Calculated properties

## IrRuY (Imma, #74)
LDA results
remark: doubtful: it includes the strain energy of another functional's geometry
E_f: -0.55 eV atom⁻¹

## AgNa2O2Rb (Pnnm, #58)
GGA-PBEsol results
atomic volume: 18.8 Å^3/atom

## As3Au4Ca4P (Fmm2, #42)
PET-OMAD-S (machine-learned potential) results
atomic volume: 21.7 Å^3/atom

## S3Se2TeZn6 (P3m1, #156)
HSEsol+SOC results
calculated bandgap: 0.89 eV

## Ca2SeTe (P4/mmm, #123)
rSCAN results
atomic volume: 29.5 Å^3/atom

## niobium diantimonide (Immm, #71)
r²SCAN results
atomic volume: 24.5 Å^3/atom
lab value: NbSb2 (C2/m): volume 22.25 Å³/atom (130 K, diffraction)

## In2N3Sc (P-3m1, #164), -1.5% isotropic strain within the (0001) plane
MS2 results
calculated lowest direct bandgap: 1.353 eV

## Au3TaSe4 (P-43m)
LDA results
electron effective mass m*: 0.15 mₑ

## AlMgPt6 (Fm-3m, #225)
HISS results
atomic volume: 14.7 Å^3/atom

## C4HfScTi2 (P2/m, #10)
SevenNet-l3i5 (machine-learned potential) results
atomic volume: 11.4 Å^3/atom

## Co2FeRuSc2Zr2 (I4mm, #107), +2.4% (001) biaxial strain, out-of-plane dimension fixed
PET-OMat-S (machine-learned potential) results
energy relative to the unstrained structure: 18.20 meV/atom
half-trace of the in-plane stress tensor (compression negative): 7.165 GPa

## sodium cadmium phosphate (I-4, #82), -1.5% isotropic strain within the (100) plane
r²SCAN+D3(BJ) results
calculated bandgap: 3.73 eV